We ran PET-OMat-S (machine-learned potential) on rock-salt SeY in Fm3̄m and found that its aggregate compressional wave velocity VP is 4.095 km/s, its polycrystalline transverse sound velocity is 1.713 km/s and its elastic-constant Debye temperature TD is 200.0 K.
When As₂OPb₄ in I4mm (with the lattice vectors of Ba₄As₂O) is calculated with evGW0@r2SCAN, the calculated Eg (direct) is 0.447 eV.
We ran r2SCAN+rVV10 on CdCr2VO6 in R3 (R3 order with 100% unlike pairs) and found that its spin polarization P close to the Fermi level is 100 % and its largest atomic spin magnetic moment is 2.602 μB.
When BaO₆PbTa₂ in P4/mmm (-2% (001) biaxial strain) is calculated with PBEsol, the V/N is 13 Å^3/atom.
We ran PBEsol on AuLaPb in P6₃mc ([11̄00], [0001] shear strain component = +2.25%) (remark: without LO-TO splitting) and found that its highest Γ-point phonon frequency is 137 1/cm.
We ran Stillinger-Weber (force field) on Hg3Se2Te in P31m and found that its isotropic shear modulus μ (Hill approximation) is 16.83 GPa, its Hill-averaged Young's modulus is 45.19 GPa, its C11 is 71.10 GPa, its C12 is 37.79 GPa, its C13 is 34.38 GPa and its C33 is 75.75 GPa.
We ran r2SCAN+D3(BJ) on Hf4O4TeS3 in I4mm and found that its volumetric mass density is 8.415 g/cc, its average nearest-neighbor distance is 2.351 Å, its length of lattice vector a is 4.883 Å, its c is 16.58 Å and its average distance from the Hf site to its 4 nearest neighbors is 2.130 Å.
When CoFeZn₂Zr₈ in I4/mmm is calculated with PBEsol (remark: without LO-TO splitting), the highest Γ-point phonon frequency is 234 1/cm.
When NaCl-type SnTe is calculated with AM05, the V/N is 32 Å^3/atom. As measured, it has a volume of 31.11 Å³/atom (diffraction).
When Al₅FeMn₂ in Amm2 is calculated with PBEsol, the volumetric mass density is 4.720 g/cc, the average nearest-neighbor distance is 2.586 Å, the length of lattice vector a is 5.320 Å, the b lattice parameter is 5.321 Å, the c is 14.95 Å and the average distance from the Fe site to its 12 nearest neighbors is 2.655 Å.
We ran HSE06 on AgCu₆Ni in P2/m (pressurized to 2.5 GPa) and found that its V/N is 12 Å^3/atom.
We ran HSE06 on La4NiO8 in Cmmm and found that its calculated band gap is 2.3 eV.
When BaO₉Sr₂Ti₃ in P4/mmm (under biaxial strain of +1% in the (100) plane, other dimensions fixed) is calculated with PET-OMAD-S (machine-learned potential), the ΔE vs. the undeformed cell is 3.011 meV per atom and the mean in-plane stress (negative in compression) is 3.914 GPa.
We ran r2SCAN on C₄Mo₂TaW in P3m1 and found that its V/N is 11 Å^3/atom.
We ran PBEsol on O₅Pt₂Y₂ in P4₂/m and found that its V/N is 12 Å^3/atom.
We ran r2SCAN on ordered GaSb₀.₅P₀.₅As in P3m1 (with the lattice vectors of Ga₂AlPAs₂) and found that its calculated band gap is 0.0 eV.